Simulation summary

We ran DFT (PBEsol) on MgNi$_{2}$Zn (Fm-3m, cubic) and found that its average DOS within approximately ±0.2 eV of the Fermi level is 0.583 states/eV per atom and its mean magnitude of the group velocity on the Fermi surface is 4.553 10⁵ m/s.

When BaCaCu$_{2}$O$_{4}$ (Amm2, orthorhombic) is calculated with WC, the average DOS within approximately ±0.2 eV of the Fermi level is 0.183 states/eV per atom.

When MoVSe4 (P-6m2) (on the lattice of MoVS4) is calculated with PBE+D3(BJ), the average DOS within approximately ±0.2 eV of the Fermi level is 0.396 states/eV per atom, the spin polarisation near the Fermi level is -14.72 % and the largest on-site spin moment is 0.461 μ_B.

When SrCuGaP$_{2}$ (I-4m2, tetragonal) is calculated with WC (remark: doubtful), the average DOS within approximately ±0.2 eV of the Fermi level is 0.064 states/eV per atom.

We ran DFT (r2SCAN) on In2Mn2N3Cl3 (P-6m2) and found that its average DOS within approximately ±0.2 eV of the Fermi level is 0.128 states/eV per atom, its spin polarisation near the Fermi level is 37.25 % and its largest on-site spin moment is 3.806 μ_B.

We ran DFT (PBEsol) on RbN$_{2}$ (I4/mmm, tetragonal) (-1.5% biaxial strain in the (100) plane) and found that its average DOS within approximately ±0.2 eV of the Fermi level is 0.614 states/eV per atom, its mean magnitude of the group velocity on the Fermi surface is 3.535 10⁵ m/s, its E$_{strain}$ is 1.579 meV/atom and its mean in-plane normal stress in the tension-positive convention is -0.791 GPa.

We ran DFT (PBEsol) on Au$_{2}$ClBr (Amm2, orthorhombic) and found that its average DOS within approximately ±0.2 eV of the Fermi level is 0.200 states/eV per atom and its mean magnitude of the group velocity on the Fermi surface is 3.686 10⁵ m/s.

We ran WC on ZrTiVN3 (P3m1) (-3% biaxial strain in the (11-20) plane, other dimensions held) and found that its average DOS within approximately ±0.2 eV of the Fermi level is 0.458 states/eV per atom.

We ran rev-vdW-DF2 on TiPbS$_{2}$Se$_{2}$ (P3m1, trigonal) and found that its average DOS within approximately ±0.2 eV of the Fermi level is 0.317 states/eV per atom.

We ran SCAN on Rb$_{2}$CdHfSe$_{4}$ (P-6m2, hexagonal) (+1.5% biaxial strain in the (0001) plane) (remark: doubtful) and found that its average DOS within approximately ±0.2 eV of the Fermi level is 0.550 states/eV per atom.

When W$_{4}$Ag (Fmmm, orthorhombic) is calculated with DFT (PBE), the average DOS within approximately ±0.2 eV of the Fermi level is 0.549 states/eV per atom.

We ran DFT (PBE) on Cd5ZnP2BiAs (Amm2) (-1.5% biaxial strain in the (001) plane) (remark: doubtful) and found that its average DOS within approximately ±0.2 eV of the Fermi level is 0.078 states/eV per atom.

We ran DFT (LDA) on Ni$_{6}$TaGeSi (P-6, hexagonal) and found that its average DOS within approximately ±0.2 eV of the Fermi level is 0.462 states/eV per atom.

We ran revPBE on SnPt$_{2}$Te$_{6}$ (P-3m1, trigonal) and found that its average DOS within approximately ±0.2 eV of the Fermi level is 0.447 states/eV per atom.

We ran DFT (PBEsol) on Zr2AlLiO6 (P4/mmm) (remark: doubtful) and found that its average DOS within approximately ±0.2 eV of the Fermi level is 0.094 states/eV per atom.

When PtNi$_{3}$Si$_{4}$ (Pm, monoclinic) (at 7.5 GPa) is calculated with revPBE, the average DOS within approximately ±0.2 eV of the Fermi level is 0.278 states/eV per atom.

When Ce$_{2}$TeS (P4/mmm, tetragonal) is calculated with DFT (PBE) (remark: doubtful), the average DOS within approximately ±0.2 eV of the Fermi level is 3.269 states/eV per atom and the spin polarisation near the Fermi level is 65.85 %.

When HfW$_{2}$MoN$_{4}$ (P-3m1, trigonal) (+3% biaxial strain in the (10-10) plane, other dimensions held) is calculated with DFT (r2SCAN), the average DOS within approximately ±0.2 eV of the Fermi level is 0.365 states/eV per atom, the E$_{strain}$ is 47.66 meV/atom and the mean in-plane normal stress in the tension-positive convention is 22.95 GPa.

When CaBGeC (P4/nmm, tetragonal) is calculated with DFT (PBEsol) (remark: doubtful), the average DOS within approximately ±0.2 eV of the Fermi level is 0.408 states/eV per atom.

We ran PW91 on Ni (Im-3m) and found that its average DOS within approximately ±0.2 eV of the Fermi level is 1.645 states/eV per atom, its mean magnitude of the group velocity on the Fermi surface is 2.716 10⁵ m/s, its spin polarisation near the Fermi level is -62.40 % and its largest on-site spin moment is 0.570 μ_B. Experimentally, Ni (Fm-3m) has an ordered moment of 0.6 μB (for Ni, reduced to saturation at 0 K).

When NiFe (R-3m, rhombohedral) is calculated with DFT (PBEsol), the average DOS within approximately ±0.2 eV of the Fermi level is 0.904 states/eV per atom, the mean magnitude of the group velocity on the Fermi surface is 3.499 10⁵ m/s, the spin polarisation near the Fermi level is -56.07 % and the largest on-site spin moment is 2.488 μ_B. Experiment gives NiFe (alloy, Fm-3m) an ordered moment of 2.6 μB (for Fe, neutron diffuse scattering).

We ran DFT (LDA) on an atomically thin sheet of NbSnSe$_{2}$Te$_{2}$ and found that its average DOS within approximately ±0.2 eV of the Fermi level is 0.436 states/eV per atom.

We ran DFT (PBEsol) on NiCuAl$_{3}$ (P3m1, trigonal) (at 2.5 GPa) and found that its average DOS within approximately ±0.2 eV of the Fermi level is 0.196 states/eV per atom.

We ran DFT (PBE) on Ti$_{2}$HgN$_{2}$ (P4mm, tetragonal) (at 10 GPa) and found that its average DOS within approximately ±0.2 eV of the Fermi level is 0.425 states/eV per atom.

When MnFe$_{2}$ (Fmmm, orthorhombic) (-4.5% biaxial strain in the (001) plane, other dimensions held) is calculated with DFT (PBE), the average DOS within approximately ±0.2 eV of the Fermi level is 1.063 states/eV per atom, the mean magnitude of the group velocity on the Fermi surface is 3.347 10⁵ m/s, the spin polarisation near the Fermi level is 38.24 %, the largest on-site spin moment is 2.072 μ_B, the E$_{strain}$ is 85.93 meV/atom and the mean in-plane normal stress in the tension-positive convention is -29.67 GPa.

We ran DFT (r2SCAN) on Cu2Sb-type diiron arsenide and found that its average DOS within approximately ±0.2 eV of the Fermi level is 0.671 states/eV per atom, its spin polarisation near the Fermi level is -35.15 % and its largest on-site spin moment is 2.890 μ_B. When it is measured, the ordered moment is 1.28 μB (Cu2Sb type, for Fe, site M(I)).

We ran DFT (LDA) on 1T-platinum ditelluride and found that its average DOS within approximately ±0.2 eV of the Fermi level is 0.432 states/eV per atom.

We ran DFT (PBEsol) on BiMnO$_{3}$ (bismuth manganite) (R3c, rhombohedral) (on the lattice of BiNiO3) and found that its average DOS within approximately ±0.2 eV of the Fermi level is 0.312 states/eV per atom and its largest on-site spin moment is 3.444 μ_B. As measured, unstrained BiMnO3 (monoclinic perovskite, C2) has an ordered moment of 3.2 μB (for Mn, 20 K, neutron powder diffraction).

When PbFeO$_{2}$ (P4/mmm, tetragonal) is calculated with revPBE, the average DOS within approximately ±0.2 eV of the Fermi level is 0.551 states/eV per atom, the mean magnitude of the group velocity on the Fermi surface is 3.037 10⁵ m/s, the spin polarisation near the Fermi level is -73.31 % and the largest on-site spin moment is 2.755 μ_B.

When NbMoS$_{2}$Se$_{2}$ (P3m1, trigonal) (-1.2% biaxial strain in the (0001) plane) is calculated with DFT (LDA), the average DOS within approximately ±0.2 eV of the Fermi level is 0.466 states/eV per atom.

When Cu$_{2}$ClBr (Amm2, orthorhombic) is calculated with DFT (PBEsol) (remark: doubtful), the average DOS within approximately ±0.2 eV of the Fermi level is 0.021 states/eV per atom.

We ran DFT (PBEsol) on Pt$_{3}$Zn$_{3}$Ga$_{2}$ (Pmm2, orthorhombic) (on the lattice of Pt3Zn3Sn2) and found that its average DOS within approximately ±0.2 eV of the Fermi level is 0.367 states/eV per atom.